Computed values

PBEsol predicts that Ba3Ga3N5 (C2/c) has a volume of 17.0 Å^3/atom. As measured, Ba3Ga3N5 (C2/c) has a volume of 17.38 Å³/atom (293 K, diffraction).
r2SCAN+rVV10 predicts that La2MgTe4 (I-42d) has a magnetization M of 0.00 Bohr magnetons per atom.